DFT results

r2SCAN gives SrCd3O4 [Imm2] a formation energy per atom of -1.6 eV/atom. r2SCAN gives the AsPdSn(011) surface [P21/c, no. 14] a surface energy σ of 0.9 J/m^2. r2SCAN gives Ni2Si3 [P63/mmc, no. 194] an incompressibility of 172 GPa. Eliashberg theory (on r²SCAN's linear response, with PBEsol's spin-orbit correction) gives Pt6ScSn [P4/mmm, no. 123] a Sommerfeld constant from r2SCAN with any spin-orbit coupling correction included of 11.24 mJ/(mol K²), an anisotropic Eliashberg T_c (r2SCAN, with any spin-orbit correction) of 0.0 K, a λ_ep of 0.248, a r2SCAN-based isotropic Migdal–Eliashberg critical temperature corrected for spin-orbit interaction where applicable of 0.0 K, a r2SCAN λ⟨ω²⟩ with spin-orbit correction where applied of 40 meV² and an ω_log of 10.7 meV. r2SCAN gives Al2SnTe [I-42d, no. 122] an aa component of the lattice thermal conductivity tensor at 300 K (BTE with r2SCAN force constants) of 19.31 W/m-K, a lattice thermal conductivity along the b axis at 300 K (BTE, r2SCAN) of 19.31 W/m-K, a lattice thermal conductivity along the c axis at 300 K (BTE, r2SCAN) of 16.68 W/m-K, a κ-weighted median phonon MFP (r2SCAN, BTE, 300 K) of 254.7 nm, an isotope-pure κ_ph at T = 300 K, averaged over directions (BTE, r2SCAN) of 19.61 W/m-K and a 4ph scattering rate Γ_4ph normalised by the total rate for heat-carrying modes at 300 K (BTE with r2SCAN force constants) of 13.1 %. In the lab, ZnMoO4 (P-1) shows a volume of 14.27 Å³/atom (diffraction). r²SCANh predicts that zinc molybdate [P2/c, no. 13] has a mean atomic volume of 11 Å³/atom. r2SCAN predicts that Ti7TaC8 [Fm-3m] has a shear modulus of elasticity of 208 GPa and an elastic modulus (E) of 498 GPa. r²SCAN, with independent particles gives Mg2Hg [Pnma] a film extinction coefficient at 193 nm of 1.46 and a refractive index n of the film at 193 nm of 0.25. HSE06 gives AsS2Sb2 [C2/m, no. 12] a computed direct band gap of 0.88 eV. Boltzmann equation in PET-OMat, on a structure that the potential relaxed and DFT didn't gives Dy2MnO6Tc [P21/c, no. 14] (temperature: 300) a MLIP-based Boltzmann-transport lattice thermal conductivity anisotropy (highest/lowest direction) at 300 K of 1.22, a MLIP-BTE average phonon linewidth normalized by frequency at 300 K of 4.30 %, an off-diagonal share of the lattice thermal conductivity at 300 K in an MLIP-based BTE calculation of 22.00 %, a Γ_4ph/Γ_total of heat-carrying modes (300 K, BTE, ML potential) of 10.0 % and a mean free path above which phonons carry half of the heat at 300 K (Boltzmann transport, machine-learned potential) of 18.2 nm. r2SCAN predicts that MnNi3Sc2 [P63/mmc, no. 194] has a formation energy per atom of -0.4 eV/atom. r2SCAN gives InPrRh [P-62m, no. 189] a mean atomic volume of 23 Å³/atom. r2SCAN predicts that calcium monophosphide [Fm-3m, no. 225] has a mean atomic volume of 25 Å³/atom. Ziman's formula (on r²SCAN's electron-phonon coupling, with PBEsol's spin-orbit correction) predicts that Ca3Ge4Ir4 [I-43m, no. 217] has a temperature coefficient of the phonon-limited resistivity at 300 K (r2SCAN, with any spin-orbit correction) of 0.355 % per K. r²SCANh predicts that AgCu2SbS4 [I-42m] has a mean atomic volume of 21 Å³/atom. HSE06 predicts that BiFO6Ta2 [Imma, no. 74] has a computed direct band gap of 3.81 eV. r²SCANh gives BeCdS2 [Pna21, no. 33] (remark: without LO-TO splitting) an ω_max(Γ) of 561 cm⁻¹. r2SCAN gives AuInMg [P-62m, no. 189] a density of 9.24 g/cm^3, a ΔE vs. competing phases of 49 meV/atom, an atomization energy per atom of 2.92 eV/atom and an electronic density of states at the Fermi level N(E_F) of 0.29 per eV per atom. r2SCAN predicts that the B4MnTi3(013) surface [Pmmm, no. 47] has a surface energy σ of 2.9 J/m^2. r2SCAN predicts that AgBiO3 [R-3] has a shear modulus of elasticity of 11 GPa and an elastic modulus (E) of 32 GPa. r2SCAN gives AlFe2Mn [I4/mmm, no. 139] a middle principal plasma frequency normalised by the highest of 1, a solar absorptance α_s (flat surface) of 41 %, a visible light transmittance of a film 10 nm thick of 21 %, a plasmonic quality factor −ε_1/ε_2 at 633 nm of 0.11, a R(633 nm) of 61 % and a reflectance difference between polarizations at 633 nm of 2 points. r2SCAN predicts that Ag4Pd [C2/m, no. 12] has a formation energy per atom of 0.0 eV/atom. HSE06 gives O5Sc2Ti [Cmcm, no. 63] (temperature: 300) a lattice thermal conductivity along the most conductive direction at 300 K from the Boltzmann transport equation with HSE06 of 9.74 W/m-K, a directionally averaged lattice thermal conductivity κ_L of the isotopically pure crystal at 300 K from the HSE06 phonon BTE of 9.39 W/m-K, a 4-phonon scattering normalised by total scattering for heat-transporting modes at 300 K (phonon Boltzmann equation, HSE06 hybrid DFT) of 7.3 %, a phonon mean free path at 50% cumulative lattice thermal conductivity at 300 K (BTE, HSE06) of 40.4 nm, a κ_L along a at 300 K (HSE06, BTE) of 9.71 W/m-K and a κ_L along b at 300 K (BTE, HSE06) of 8.67 W/m-K. r2SCAN gives the GeMg4N4(111) surface [P-1, no. 2] a VBM depth below vacuum of 4.6 eV. r2SCAN predicts that S4SeZn5 [I-4m2, no. 119] has a computed direct band gap of 2.42 eV. r2SCAN predicts that the Ag3Sc(001) surface [Pmmn, no. 59] has a surface energy σ of 1.1 J/m^2. r2SCAN gives Ga2GeMgN4 [Pmn21, no. 31] a shear modulus of elasticity of 102 GPa and an elastic modulus (E) of 257 GPa. r2SCAN gives the K2Mg2O3(011) surface [P21/c, no. 14] a VBM depth below vacuum of 3.0 eV. DD-RSH-CAM with spin-orbit coupling gives Ga2GeTe [I-42d, no. 122] a computed excess of the smallest direct bandgap over the fundamental bandgap at the DD-RSH-CAM level of 0.00 eV. r²SCAN+U gives Li3FeV4O12 [P1] a mean atomic volume of 12 Å³/atom. r2SCAN predicts that the Au3BaCd2(311) surface [Cmcm, no. 63] has a surface energy σ of 0.7 J/m^2. LDA gives the CoRu3(20-21) surface [P63/mmc, no. 194] (non-spin-polarized) a surface energy σ of 3.4 J/m^2.